First-principles data

Q: What does r²SCAN+rVV10 give for Ca3AsBr3 (space group Pm-3m, No. 221)?
A: The net spin moment is 0.00 Bohr magnetons per atom.

Q: What does GGA-PBE give for manganese monoboride (MnB) (space group I4_1/amd, No. 141)?
A: The average volume per atom is 8.3 Å³ per atom.
Measurements on MnB (Pnma) find a volume of 8.59 Å³/atom (300 K, diffraction).

Q: What does HSE06 give for Hg3O2Cl2 (space group P21/c)?
A: The calculated bandgap is 1.31 eV.

Task: estimate the r²SCAN+rVV10 result for BaPt (space group P63/mmc).
Answer: average volume per atom 29.9 Å³ per atom
Measurements on BaPt (P63/mmc) find a volume of 30.01 Å³/atom (293 K, diffraction).

Q: What does r²SCAN+rVV10 give for aluminum metaphosphate (AlP3O9) (space group P4_32_12, No. 96) (without spin polarization)?
A: The density is 2.11 g/cm3 and the cohesion energy is 5.63 eV/atom.
Measurements on AlP3O9 (phase not stated) find a density of 2.779 g/cm³.

Q: What does r²SCAN give for Nd2O3 (space group R-3c)?
A: The average volume per atom is 16.7 Å³ per atom.
Measurements on Nd2O3 (P321) find a volume of 15.35 Å³/atom (diffraction).

Q: What does r²SCAN give for Bi7Fe2Na8As2 (space group I4/mmm, No. 139)?
A: The net spin moment is 0.00 Bohr magnetons per atom.

Task: estimate the r²SCAN result for Mn2LiS3 (space group Cmc2_1, No. 36) (remark: the magnetic order is undecided).
Answer: net spin moment 0.00 Bohr magnetons per atom

Q: What does HSEsol give for Zn2SiSe4 (space group I-42m, No. 121)?
A: The E_f is -0.71 eV/atom.

Task: estimate the GGA-PBE result for RuSc3C4 (space group C2/m, No. 12).
Answer: E_f -0.48 eV/atom

Task: estimate the r²SCAN+U result for triuranium octoxide (U3O8) (space group Cmmm, No. 65).
Answer: compression modulus 181 GPa

Task: estimate the HSE06 result for Cd2Li3CsSe4 (space group I-4m2, No. 119).
Answer: calculated smallest valence-to-conduction band separation at the same k-point 2.66 eV

Task: estimate the r²SCAN result for CuTl2O4 (space group Cmce, No. 64).
Answer: E_compound − E_competing phases 101 meV per atom and total density of states (TDOS) at EF 0.02 per eV per atom

Q: What does HSE06 give for MgZnSeS (space group P3m1)?
A: The calculated bandgap is 3.09 eV.

Q: What does r²SCAN give for Be2Ni (space group Fddd, No. 70)?
A: The calculated bandgap is 0.00 eV.

Task: estimate the r²SCAN+rVV10 result for orthorhombic lanthanum tantalate.
Answer: E_f -3.56 eV/atom